First-principles data

Y2Zn6Mg (P-3m1)
functional: DFT (LDA)
calculated E_gap: 0.0 eV

NbVRu2 (P4/mmm)
functional: DFT-PBEsol
average DOS within approximately ±0.2 eV of the Fermi level: 1.531 states/eV per atom
mean Fermi speed: 3.308 10⁵ m/s
G_VRH: 64.94 GPa
polycrystalline Young's modulus (Hill): 179.9 GPa
elastic stiffness c11: 357.4 GPa
elastic stiffness c12: 203.9 GPa

GaAlSSe2 (Cc), -4.5% biaxial strain in the (001) plane, other dimensions held
functional: PBE0-1/3
calculated lowest direct bandgap: 4.603 eV
total energy per atom referenced to zero strain: 30.80 meV atom⁻¹
mean biaxial stress (tension positive): -5.256 GPa

V2MoCr (Fm-3m, no. 225), +0.75% strain applied along the [110] axis
functional: DFT-r2SCAN
average DOS within approximately ±0.2 eV of the Fermi level: 0.843 states/eV per atom
mean Fermi speed: 5.078 10⁵ m/s

MoNi (P4/mmm, no. 123), in the unit cell of MoIr
functional: r2SCAN+rVV10
remark: doubtful: the cells may be in different spin or electronic states, so their differences needn't come from the stated change
average DOS within approximately ±0.2 eV of the Fermi level: 0.846 states/eV per atom
mean Fermi speed: 4.494 10⁵ m/s
ħω_p (directional average): 6.361 eV
ω_p (basal plane): 6.934 eV
ħω_p,c: 5.023 eV
direction-averaged ρλ: 7.014 10⁻¹⁶ Ω m²

WMo3 (Cmmm)
functional: r2SCAN+SOC
E_f: 0.0 eV per atom

Y3AsS2 (P-3m1)
functional: DFT-HSE06
V/N: 22 Å³ per atom

MgMoSe4 (C2/c), +3% biaxial strain in the (010) plane, other dimensions held
functional: r2SCAN+rVV10
remark: without LO-TO splitting
top zone-centre optical mode: 336 cm-1

Ge4O2SBr2 (C2/m, no. 12)
functional: DFT-PBEsol
E_f: -0.8 eV per atom

LaAgMo2O8 (I-4, no. 82), at 20 GPa
functional: DFT-PBEsol
V/N: 11 Å³ per atom

W2Mo2GeSi7 (P4mm, no. 99)
functional: MACE-MPA-0 (machine-learned potential)
V/N: 14 Å³ per atom

KTe (Pbam, no. 55)
functional: PBEsol+D4+SOC
V/N: 33 Å³ per atom
experiment: KTe (P63/mmc): volume = 42.70 Å³/atom (diffraction)